DFT results

compound & symmetry & case & measured & method & remark & result \\
\hline
CaBrCl & P21212 & 2 + 2 superlattice & - & DFT-LDA & - & harmonic mean of the directional hole effective masses 1.083 mₑ \\
MoSeTe & - & sheet, two layers, turned 180°, Te over Se & - & rev-vdW-DF2 & doubtful & ionization potential 5.79 eV \\
Eu₂STe & P4/mmm & - & - & PET-OMat-S (machine-learned potential) & - & shear modulus (VRH average) 27.87 GPa; polycrystalline Young's modulus (Hill) 68.07 GPa; elastic tensor component C11 76.44 GPa; elastic tensor component C12 36.25 GPa; elastic tensor component C13 9.20 GPa; elastic tensor component C33 103.8 GPa \\
Li₂AgBi & F4̄3m & - & volume = 19.10 Å³/atom (diffraction) & r2SCAN meta-GGA & - & V/N 19.6 Å³ per atom \\
CdHg₂Zn₃S₆ & Cm & - & - & Stillinger-Weber (force field) & - & shear modulus (VRH average) 31.34 GPa; polycrystalline Young's modulus (Hill) 83.62 GPa; highest Γ-point phonon frequency of the simulation cell 449.3 1/cm; ν_VRH 0.334; aggregate compressional wave velocity VP 4.737 km s⁻¹; speed of sound (shear waves, polycrystal) 2.365 km s⁻¹ \\
VCo₃ & I4/mmm & - & - & PW91 & - & DOS near EF (about ±0.4 eV) 1.181 states/eV per atom; spin polarisation in the vicinity of the Fermi level -19.75 %; highest spin moment of any atom 0.957 Bohr magnetons \\
CuPt-ordered InGaSb₂ & - & - & - & SCAN & doubtful: it includes the strain energy of another functional's geometry & formation energy per atom -0.14 eV per atom \\
PtNiCu & P3m1 & - & - & DFT (PBEsol) & - & V/N 12.6 Å³ per atom \\
Al₄SbAs₃ & P3m1 & - & - & DFT (PBEsol) & - & speed of sound (shear waves, polycrystal) 2.994 km s⁻¹; elastic Debye temperature θD 342.1 K \\
InGa3As2SbP & Pm & 1 + 1 superlattice & - & DFT (PBEsol) & - & V/N 24.8 Å³ per atom \\
Ti4Ta2AlCrC4 & P-6m2 & 1 + 1 superlattice & - & PET-OMat-S (machine-learned potential) & - & bulk modulus B 200 GPa \\
Ta₂SiGe & Pmm2 & - & - & DFT (PBE) & - & formation energy per atom -0.21 eV per atom \\